[DFT-r2SCAN] C14 Be2W [#194], neutral vacancy on the W sublattice (VW), 36-atom supercell: density of states within about 0.4 eV of the Fermi level = 0.229 states/eV per atom
[DFT-r2SCAN] orthorhombic aluminum tetraoxycarbide [#36], Br at the O position (BrO) (site 2 of 3), 1/16 substitution: lattice constant a = 5.799 Å, lattice constant b = 8.613 Å, lattice constant c = 9.186 Å, mean distance from the doped site to its 3 nearest neighbours = 2.507 Å, change in volume per atom = 2.939 %
[r²SCAN+rVV10] monoclinic NiC2N2S2 [#12]: mean distance from S to its nearest neighbour = 1.637 Å
[rigid-ion Morse (force field)] thortveitite-type Sc2Ge2O7 [C2/m], (110) surface, 5.1 Å film: surface energy = 1.04 J/m2
[DFT (LDA)] H2CdO2 [Cm], Ga substituting for Cd, 1 in 6: theoretical widest gap near the Fermi level = 1.495 eV, theoretical gap between filled and empty levels = 0.000 eV; vs experimental value: H2CdO2 (P-3m1): band gap 4.45 eV (nanostructure, 40 nm, optical absorption)
[DFT-r2SCAN] tetragonal MgLa2YO [#123], neutral antisite Y on the Mg sublattice (YMg), 40-atom supercell: density of states within about 0.4 eV of the Fermi level = 0.804 states/eV per atom
[MACE-MPA-0 (machine-learned potential)] hexagonal Hf2NiAsP [#194]: shear modulus (Hill average) = 69.28 GPa, Young's modulus (Hill average) = 181.0 GPa, elastic constant C11 = 264.9 GPa, elastic constant C12 = 122.4 GPa, elastic constant C13 = 129.0 GPa, elastic constant C33 = 160.7 GPa
[GAM] InGaNSb [Pmn21], (100) surface, 7.6 Å film: ionization energy = 4.79 eV
[TPSS] orthorhombic Au4In5Sn3 [#42], neutral vacancy on the Au sublattice (VAu), 24-atom supercell (remark: doubtful): density of states within about 0.4 eV of the Fermi level = 0.367 states/eV per atom
[DFT-PBEsol] tetragonal TbNiSb2 [#129]: volume = 21.3 Å³/atom
[DFT-r2SCAN] hexagonal Y3PdIn2Al3 (10-10) [#189], slab thickness = 18.5 Å: density of states within about 0.2 eV of the Fermi level = 0.474 states/eV per atom
[DFT-HSE06] orthorhombic MnVSb2O8 [#65]: largest spin moment on one atom = 3.699 μB